Simulation summary

Li4PbSe2I2 (P4/mmm, #123) / PET-OMat-S (machine-learned potential) / bulk modulus K 23 GPa
MgZnGa4O8 (F-43m, #216) / SevenNet-0 (machine-learned potential) / bulk modulus K 161 GPa
Hf2ZrTi3N6 (P2/m) / MACE-MPA-0 (machine-learned potential) / bulk modulus K 262 GPa
Ti3Co2NiSi2Ge (Pm) / SevenNet-0 (machine-learned potential) / bulk modulus K 164 GPa
BaCaSi4 (C222_1, #20) / PET-MAD-S 1.6 (machine-learned potential) / bulk modulus K 57 GPa
Cs3Mg3Br7Cl2 (C2/m, #12) / SevenNet-0 (machine-learned potential) / bulk modulus K 16 GPa
MgZnSe2 (P6_3mc, #186) / PET-OMat-S (machine-learned potential) / bulk modulus K 49 GPa
Sr2CaPbO (P4/mmm, #123) / MACE-MPA-0 (machine-learned potential) / bulk modulus K 47 GPa
A15 Nb3Sb / PET-OMat-S (machine-learned potential) / bulk modulus K 154 GPa
Zr3CN2 (P-3m1) / PET-OMAD-S (machine-learned potential) / bulk modulus K 229 GPa
CoPd2Ni (Pmm2, #25) / MACE-MPA-0 (machine-learned potential) / bulk modulus K 182 GPa
Hf6C5N (C2/m, #12) / PET-OMAD-S (machine-learned potential) / bulk modulus K 236 GPa
BiSbSe2Te (R-3m, #166) / SevenNet-l3i5+D3(BJ) (machine-learned potential) / bulk modulus K 32 GPa [observed: BiSbSe2Te (alloy, R-3m): bulk modulus 46.5 GPa (high-pressure X-ray diffraction)]
BiNbO4 (I4_1/amd, #141) / GGA-PBEsol / bulk modulus K 122 GPa
Cs4TlIn3I8 (P-3m1, #164) / PET-OMAD-S (machine-learned potential) / bulk modulus K 13 GPa
Nb2Mo2SeS5 (Pm, #6) / PET-OMat-S (machine-learned potential) / bulk modulus K 80 GPa
SnGeSeTe (R3m, #160) / PET-OMAD-S (machine-learned potential) / bulk modulus K 39 GPa
Li4TaBiNb2O12 (R3) / SevenNet-0 (machine-learned potential) / bulk modulus K 95 GPa
TiCoNiAl (P4mm, #99) / MACE-MPA-0 (machine-learned potential) / bulk modulus K 166 GPa
Ge3N4 (I-43d, #220) / MACE-MPA-0 (machine-learned potential) / bulk modulus K 180 GPa [observed: Ge3N4 (γ, spinel, Fd-3m): bulk modulus 295 GPa (equation of state)]
Cd8SSeTe6 (Pmm2, #25) / MACE-MPA-0+D3(BJ) (machine-learned potential) / bulk modulus K 42 GPa
corundum-type In2O3 (R-3c) / GGA-PBE / bulk modulus K 150 GPa [observed: bulk modulus 215.1 GPa (hexagonal)]
Al2CS (P3m1, #156) / GGA-PBE / bulk modulus K 87 GPa
La3Sc (Pm-3m, #221) / GGA-PBEsol / bulk modulus K 35 GPa
SnGeSi4 (Imm2, #44) / PET-MAD-S 1.6 (machine-learned potential) / bulk modulus K 75 GPa
ScBSe3 (I-4m2, #119) / LDA / bulk modulus K 90 GPa
PbZr2SnO8 (Cmm2, #35) / SevenNet-0+D3(BJ) (machine-learned potential) / bulk modulus K 170 GPa
HfTaTi2Ge4Si4 (C222, #21) / PET-MAD-S 1.6 (machine-learned potential) / bulk modulus K 129 GPa
Ru5Pt3 (C2, #5) / MACE-MPA-0 (machine-learned potential) / bulk modulus K 313 GPa
Li2SeO4 (P2_1/c, #14) / SevenNet-0 (machine-learned potential) / bulk modulus K 34 GPa
WMo2Ge4Si2 (C2/m, #12) / SevenNet-l3i5 (machine-learned potential) / bulk modulus K 188 GPa
Al3PN2 (Cmc2_1, #36) / PET-OMAD-S (machine-learned potential) / bulk modulus K 148 GPa